When hexagonal diamond Sn (P63/mmc) is calculated with GGA-PBEsol, the elastic stiffness coefficient c44 is 18.61 GPa.
We ran SevenNet-0 (machine-learned potential) on trigonal Al2YbYO6 (P-3m1) and found that its elastic stiffness coefficient c44 is 65.50 GPa, its νH is 0.341, its polycrystalline P-wave velocity is 6.143 km s⁻¹, its aggregate shear-wave velocity VS is 3.015 km s⁻¹ and its Debye characteristic temperature from elastic data is 439.2 K.
We ran SevenNet-l3i5 (machine-learned potential) on tetragonal VNb4N5 (I4/m) and found that its elastic stiffness coefficient c44 is 46.48 GPa, its νH is 0.376, its polycrystalline P-wave velocity is 7.182 km s⁻¹, its aggregate shear-wave velocity VS is 3.199 km s⁻¹ and its Debye characteristic temperature from elastic data is 489.6 K.
When Ta (Im-3m) is measured, the C44 is 82 GPa (single crystal, 300 K), the Poisson's ratio is 0.342 (bcc), the longitudinal speed of sound is 4.16 km/s, the transverse speed of sound is 2090 m/s (isotropic, derived from tabulated elastic moduli) and the Debye temperature is 231 K (calorimetric, low-temperature limit, normal state). When body-centered cubic tantalum is calculated with optB88-vdW, the elastic stiffness coefficient c44 is 72.93 GPa, the νH is 0.354, the polycrystalline P-wave velocity is 4.170 km s⁻¹, the aggregate shear-wave velocity VS is 1.985 km s⁻¹ and the Debye characteristic temperature from elastic data is 252.8 K.
We ran PET-OMat-S (machine-learned potential) on trigonal Mo2NbTaC2 (P3m1) and found that its elastic stiffness coefficient c44 is 86.34 GPa, its νH is 0.301, its polycrystalline P-wave velocity is 6.176 km s⁻¹, its aggregate shear-wave velocity VS is 3.293 km s⁻¹ and its Debye characteristic temperature from elastic data is 461.8 K.
When tetragonal Ru2NbTi (P4/mmm) is calculated with MACE-MPA-0 (machine-learned potential), the elastic stiffness coefficient c44 is 57.51 GPa, the νH is 0.352, the polycrystalline P-wave velocity is 5.840 km s⁻¹, the aggregate shear-wave velocity VS is 2.788 km s⁻¹ and the Debye characteristic temperature from elastic data is 376.3 K.
When TaHfN (P4/nmm) is calculated with MACE-MPA-0 (machine-learned potential), the elastic stiffness coefficient c44 is 55.52 GPa, the νH is 0.356, the polycrystalline P-wave velocity is 4.421 km s⁻¹, the aggregate shear-wave velocity VS is 2.091 km s⁻¹ and the Debye characteristic temperature from elastic data is 287.1 K.
We ran GGA-PBEsol on trigonal HgSrBaAs2 (P3m1) and found that its elastic stiffness coefficient c44 is 23.75 GPa.
When W2MoCrN4 (P-3m1) is calculated with MACE-MPA-0 (machine-learned potential), the elastic stiffness coefficient c44 is 183.4 GPa, the νH is 0.303, the polycrystalline P-wave velocity is 7.320 km s⁻¹, the aggregate shear-wave velocity VS is 3.895 km s⁻¹ and the Debye characteristic temperature from elastic data is 607.9 K.
We ran rigid-ion Morse (force field) on rhombohedral NiCaO2 (R-3m) (remark: doubtful: it relaxed to a cell whose proportions differ from the given one's by over 8%) and found that its elastic stiffness coefficient c44 is 92.23 GPa, its νH is 0.287, its polycrystalline P-wave velocity is 7.093 km s⁻¹, its aggregate shear-wave velocity VS is 3.874 km s⁻¹ and its Debye characteristic temperature from elastic data is 572.9 K.
When RuRhGa2 (Fm-3m) (on the lattice of RuCoGa2) is calculated with GGA-PBEsol, the elastic stiffness coefficient c44 is 144.5 GPa, the νH is 0.304, the polycrystalline P-wave velocity is 6.522 km s⁻¹, the aggregate shear-wave velocity VS is 3.460 km s⁻¹ and the Debye characteristic temperature from elastic data is 496.1 K.
We ran GGA-PBE on tetragonal Cd2BaPAs (P4mm) and found that its elastic stiffness coefficient c44 is -2.32 GPa.
We ran SevenNet-l3i5 (machine-learned potential) on rhombohedral SnHgMgGeO6 (R3) and found that its elastic stiffness coefficient c44 is 31.44 GPa, its νH is 0.323, its polycrystalline P-wave velocity is 5.229 km s⁻¹, its aggregate shear-wave velocity VS is 2.676 km s⁻¹ and its Debye characteristic temperature from elastic data is 390.8 K.
We ran PET-OMat-S (machine-learned potential) on GeSi4C5 (I-4) and found that its elastic stiffness coefficient c44 is 219.4 GPa, its νH is 0.160, its estimated Vickers hardness (empirical correlation) is 26.20 GPa, its polycrystalline P-wave velocity is 10.66 km s⁻¹, its aggregate shear-wave velocity VS is 6.785 km s⁻¹ and its Debye characteristic temperature from elastic data is 1005 K.
We ran GGA-PBEsol on tetragonal SnSiGe2 (P-4m2) and found that its elastic stiffness coefficient c44 is 49.19 GPa.
We ran MACE-MPA-0 (machine-learned potential) on tetragonal Ni3Co3FeMn (P4mm) and found that its elastic stiffness coefficient c44 is 122.1 GPa.
When trigonal ZnMgSe2 (P3m1) is calculated with PET-MAD-S 1.6 (machine-learned potential), the elastic stiffness coefficient c44 is 17.64 GPa.
We ran LDA on cubic NaLi2As (Fm-3m) and found that its elastic stiffness coefficient c44 is 36.43 GPa, its νH is 0.194, its polycrystalline P-wave velocity is 5.159 km s⁻¹, its aggregate shear-wave velocity VS is 3.179 km s⁻¹ and its Debye characteristic temperature from elastic data is 420.0 K.
We ran MACE-MPA-0 (machine-learned potential) on hexagonal Al3Ti2C4 (P6_3/mmc) and found that its elastic stiffness coefficient c44 is 133.8 GPa, its νH is 0.256, its polycrystalline P-wave velocity is 10.11 km s⁻¹, its aggregate shear-wave velocity VS is 5.787 km s⁻¹ and its Debye characteristic temperature from elastic data is 863.1 K.
As measured, NaNO3 (R-3c) has a C44 of 11.3 GPa (nitratine, single crystal, 298 K). We ran MACE-MPA-0 (machine-learned potential) on nitratine (NaNO3) (R-3c) and found that its elastic stiffness coefficient c44 is 12.47 GPa.
We ran MACE-MPA-0 (machine-learned potential) on tetragonal Ga3Cd2CoHo (P-4m2) and found that its elastic stiffness coefficient c44 is 43.25 GPa, its νH is 0.280, its polycrystalline P-wave velocity is 3.955 km s⁻¹, its aggregate shear-wave velocity VS is 2.185 km s⁻¹ and its Debye characteristic temperature from elastic data is 269.4 K.
We ran MACE-MPA-0 (machine-learned potential) on rhombohedral BiNaO2 (R-3m) and found that its elastic stiffness coefficient c44 is 22.33 GPa, its νH is 0.282, its polycrystalline P-wave velocity is 3.826 km s⁻¹, its aggregate shear-wave velocity VS is 2.107 km s⁻¹ and its Debye characteristic temperature from elastic data is 279.1 K.
When Zn2SnS3 (P-3m1) is calculated with PET-OMat-S (machine-learned potential), the elastic stiffness coefficient c44 is 29.40 GPa, the νH is 0.319, the polycrystalline P-wave velocity is 4.612 km s⁻¹, the aggregate shear-wave velocity VS is 2.378 km s⁻¹ and the Debye characteristic temperature from elastic data is 296.1 K.
In the lab, Mo (Im-3m) shows a C44 of 110 GPa (single crystal, 293 K, ultrasonic), a plasma energy of 7.46 eV (Drude fit by eye to infrared optical constants), a Poisson's ratio of 0.32, a longitudinal speed of sound of 6.29 km/s (293 K) and a transverse speed of sound of 3.4 km/s (293 K). In the lab, Mo (Im-3m) shows a product of resistivity and mean free path of 7.7 10⁻¹⁶ Ω m² (film, 295 K, by Fuchs' model, Fuchs-Sondheimer fit of resistivity against thickness). We ran GGA-PBEsol on cubic molybdenum (Im-3m) and found that its elastic stiffness coefficient c44 is 107.3 GPa, its direction-averaged Drude plasma frequency is 8.824 eV, its product of resistivity and electron mean free path, averaged over directions is 5.862 10⁻¹⁶ Ω m², its νH is 0.305, its polycrystalline P-wave velocity is 6.583 km s⁻¹ and its aggregate shear-wave velocity VS is 3.490 km s⁻¹.
We ran MACE-MPA-0 (machine-learned potential) on tetragonal Al2Ni2Co (I4/mmm) and found that its elastic stiffness coefficient c44 is 117.5 GPa, its νH is 0.301, its polycrystalline P-wave velocity is 6.350 km s⁻¹, its aggregate shear-wave velocity VS is 3.390 km s⁻¹ and its Debye characteristic temperature from elastic data is 498.2 K.
In experiments on NbC (Fm-3m), the C44 is 150 GPa (rock salt, single crystal). We ran GGA-PBEsol on rock-salt niobium carbide (Fm-3m) and found that its elastic stiffness coefficient c44 is 181.7 GPa.
We ran MACE-MPA-0+D3(BJ) (machine-learned potential) on rhombohedral In4P2AsSb (R3m) (remark: doubtful: the cell is unstable against strain in DFT) and found that its elastic stiffness coefficient c44 is 16.84 GPa, its νH is 0.346, its estimated Vickers hardness (empirical correlation) is 3.007 GPa, its polycrystalline P-wave velocity is 4.033 km s⁻¹, its aggregate shear-wave velocity VS is 1.955 km s⁻¹ and its Debye characteristic temperature from elastic data is 213.9 K.
We ran PET-OMat-S+D3(BJ) (machine-learned potential) on tetragonal niobium pentafluoride (I4/m) (at the lattice parameters of BiF5) and found that its elastic stiffness coefficient c44 is 12.66 GPa and its νH is 0.176.
We ran SevenNet-0+D3(BJ) (machine-learned potential) on tetragonal ZrHfGe2O8 (I-4) and found that its elastic stiffness coefficient c44 is 70.95 GPa, its νH is 0.333, its polycrystalline P-wave velocity is 6.811 km s⁻¹, its aggregate shear-wave velocity VS is 3.409 km s⁻¹ and its Debye characteristic temperature from elastic data is 519.7 K.
We ran PET-OMAD-S (machine-learned potential) on trigonal CaPb2AsBi (P3m1) and found that its elastic stiffness coefficient c44 is 12.88 GPa.
When hexagonal ZnCa2O3 (P-6m2) is calculated with SevenNet-0 (machine-learned potential), the elastic stiffness coefficient c44 is 52.67 GPa, the νH is 0.344, the polycrystalline P-wave velocity is 6.120 km s⁻¹, the aggregate shear-wave velocity VS is 2.987 km s⁻¹ and the Debye characteristic temperature from elastic data is 403.9 K.
When ZrCrN2 (P-6m2) is calculated with PET-OMat-S (machine-learned potential), the elastic stiffness coefficient c44 is 24.64 GPa and the νH is 0.344.